Experimentally, MoP (P-6m2) has a volume of 14.35 Å³/atom (diffraction). We ran DFT (PBEsol) on MoP in P63/mmc and found that its volume is 14.1 Å³ per atom. When PdNb2Se6 in C2/m (biaxial ε∥ = -1.5%, (100) plane) is calculated with r²SCAN+D3(BJ), the volume is 21.6 Å³ per atom.